Simulation summary

GLLB-SC run on Ba2TeSe2 (space group I4/mmm, tetragonal) finished: directional harmonic mean hole mass ⟨1/m_h*⟩⁻¹ = 0.734 m0
PBEsol run on Sr4Sc2C (space group I4_1/amd, tetragonal), at 3 GPa finished: D(E) averaged from about 0.4 eV below to about 0.4 eV above E_F = 1.926 states/eV per atom
PBEsol run on NaTbSe2 (space group R-3m, rhombohedral), (11-20)-plane biaxial strain: +3%, cell clamped out of plane finished: total magnetic moment per atom = 1.50 Bohr magnetons per atom
HSE06+D3 run on ZrSe3 (space group P2_1/m, monoclinic), -0.8% uniaxial deformation along [001] finished: maximum first-shell bond length around zirconium = 2.869 Å, average lateral strain = 0.057 %
HSE06 run on YScO4 (space group Cm), +1% biaxial strain in the (001) plane finished: maximum first-shell bond length around oxygen = 2.260 Å, strain perpendicular to the (001) plane = -0.994 %
LDA run on Co5Pd (space group P4/mmm, tetragonal) finished: total magnetic moment per atom = 1.40 Bohr magnetons per atom
GW (G0W0 from HSE06) run on Ca5Bi2O2 (space group P4/mmm), +2.4% biaxial strain in the (001) plane finished: calculated minimum vertical band gap = 2.254 eV, optical transition energy (median) = 5.182 eV
HSE06 run on MgMn4SeTe4 (space group R3m, rhombohedral) finished: maximum local spin moment = 4.567 μ_B
optB88-vdW run on Sn2Se (space group P6_3/mmc, hexagonal) finished: formation enthalpy = -0.09 eV atom⁻¹
r2SCAN run on Nb2Co2Al (space group Immm, orthorhombic) finished: D(E) averaged from about 0.2 eV below to about 0.2 eV above E_F = 0.939 states/eV per atom
HSE06 run on cubic Cu3N finished: lattice parameter a = 3.818 Å, D_calc = 6.105 g cm⁻³, mean nearest-neighbour distance = 1.909 Å [measured: a = 3.815 Å (D0_9), density 5.84 g/cm³ (D0_9)]
GAM run on BaSiO3 (space group Pm-3m), on the lattice of SrSiO3 (remark: doubtful) finished: directional harmonic mean hole mass ⟨1/m_h*⟩⁻¹ = 0.676 m0
PBEsol+DMFT run on HfNiSi3 (space group P2/m, monoclinic) finished: maximum dynamically screened moment of a d shell in the paramagnetic state = 0.000 μ_B, largest instantaneous d-electron local moment = 0.947 μ_B, quasiparticle mass enhancement = 1.018
r2SCAN run on η-Mn3N2, spin polarization neglected finished: calculated bandgap energy = 0.00 eV
PBEsol run on Sc2NiGa (space group P4/mmm, tetragonal) finished: average volume per atom = 16.7 Å3/atom
DD-r2SCANH run on C17H13F3O5S (space group P-1), at 1 GPa finished: calculated bandgap energy = 3.36 eV
HSE06 run on fergusonite YNbO4 (space group C2/c), -0.75% biaxial strain in the (010) plane finished: calculated minimum vertical band gap = 5.468 eV, strain-induced change in total energy = 1.713 meV/atom, average in-plane stress (σ_xx + σ_yy)/2 (tensile > 0) = -2.738 GPa [measured: unstrained YNbO4 (monoclinic fergusonite, C2/c): band gap 4.55 eV (powder, UV-vis diffuse reflectance)]
PBE0-1/3 run on Ag2MnSeO6 (space group R3, rhombohedral) finished: onset of the high-absorption region (α ≥ 10/μm) = 4.588 eV, reflectivity at 589 nm = 14.43 %, refractive index at a wavelength of 589 nm = 2.225, extinction coefficient at 589 nm = 0.000, refractive index at a wavelength of 193 nm = 2.147, extinction coefficient at 193 nm = 1.015
r2SCAN run on ZrCo5Al2 (space group R-3m, rhombohedral) (remark: doubtful) finished: D(E) averaged from about 0.2 eV below to about 0.2 eV above E_F = 0.488 states/eV per atom, spin polarization near the Fermi level = -17.85 %, maximum local spin moment = 2.240 μ_B
optB88-vdW run on Li4NCl (space group R-3m, rhombohedral), (10-10)-plane biaxial strain: +3%, cell clamped out of plane finished: strain-induced change in total energy = 6.638 meV/atom, average in-plane stress (σ_xx + σ_yy)/2 (tensile > 0) = 2.642 GPa
rev-vdW-DF2 run on ordered GeS0.25Se0.5Te0.25 (space group Pm, monoclinic), +1.5% [010]/[100] shear strain finished: mean nearest-neighbour distance = 2.555 Å, min. S–1NN distance = 2.421 Å, maximum first-shell bond length around sulfur = 2.532 Å
r2SCAN run on ordered Mg0.125Cd0.5Zn0.375S (space group P3m1, trigonal), -1.6% uniaxial deformation along [0001] finished: average volume per atom = 22.7 Å3/atom
r2SCAN+rVV10 run on TiCo2Ge (space group P4/mmm, tetragonal) finished: calculated bandgap energy = 0.00 eV
Hartree-Fock run on KHF2 (space group P6_3/mmc, hexagonal), cell parameters taken from TlHF2 finished: C33 = 23.84 GPa, C44 = 3.31 GPa, Poisson's ratio (Hill) = 0.166, v_L (polycrystal) = 2.619 km/s, transverse acoustic velocity v_T in polycrystalline form = 1.658 km/s, θ_D from the mean sound velocity = 192.4 K